When SrWN3 (C2/m) is calculated with HSE, the calculated least direct gap is 2.30 eV and the calculated band gap with spin-orbit coupling is 2.18 eV.
When AgCrF$_4$ (P2$_1$/c, no. 14) is calculated with HSE, the calculated least direct gap is 4.07 eV, the density is 4.76 g/cm³ and the energy above competing phases is 10 meV/atom.
When Mg$_2$In$_2$Te$_5$ (C2, no. 5) is calculated with HSE, the calculated least direct gap is 2.03 eV and the calculated band gap with spin-orbit coupling is 1.76 eV.
We ran r²SCAN on Sc3TiO6 (Ia-3) and found that its calculated least direct gap is 1.00 eV.
We ran HSE on SrNdAlO4 (I4mm) (remark: 4f levels left out) and found that its calculated least direct gap is 5.01 eV.
When Ag2ZnGeS4 (phase not stated) is measured, the band gap is 2.5 eV (powder). When Ag2ZnGeS4 (tetragonal, I-42m) is measured, the band gap is 2.5 eV. When kesterite Ag2ZnGeS4 (I-4) is calculated with HSE, the calculated least direct gap is 2.15 eV and the calculated band gap with spin-orbit coupling is 2.14 eV.
When K$_2$CdGeS$_4$ (I$\bar{4}$2m, no. 121) is calculated with HSE, the calculated least direct gap is 3.84 eV and the calculated band gap with spin-orbit coupling is 3.70 eV.
We ran HSE on ZnInGeAs$_3$ (Cm, no. 8) and found that its calculated least direct gap is 0.31 eV and its calculated band gap with spin-orbit coupling is 0.24 eV.
As measured, Sr2GeSe4 (Ama2) has a band gap of 2.0 eV (optical). We ran HSE on gamma-Sr$_2$GeSe$_4$ and found that its calculated least direct gap is 2.70 eV.
When TlYTe$_2$ (R$\bar{3}$m, no. 166) is calculated with HSE, the calculated least direct gap is 1.91 eV and the calculated band gap with spin-orbit coupling is 0.88 eV.
We ran HSE on LiCu2SbS4 (I-42m) and found that its calculated least direct gap is 1.25 eV and its calculated band gap with spin-orbit coupling is 1.24 eV.
When Cs$_2$Mg$_3$SnP$_4$ (Cm, no. 8) is calculated with HSE, the calculated least direct gap is 0.76 eV and the calculated band gap with spin-orbit coupling is 0.76 eV.
When NaSmTe$_2$ (R$\bar{3}$m, no. 166) is calculated with HSE (remark: 4f levels left out), the calculated least direct gap is 2.82 eV and the calculated band gap with spin-orbit coupling is 1.42 eV.
When half-Heusler ZrIrAs is calculated with HSE, the calculated least direct gap is 1.07 eV and the calculated band gap with spin-orbit coupling is 0.88 eV.
We ran HSE on NaNdO$_2$ (R$\bar{3}$m, no. 166) (remark: 4f levels left out) and found that its calculated least direct gap is 5.61 eV.
When Zr$_3$SnO$_8$ (P1, no. 1) is calculated with HSE, the calculated least direct gap is 5.14 eV and the calculated band gap with spin-orbit coupling is 5.12 eV.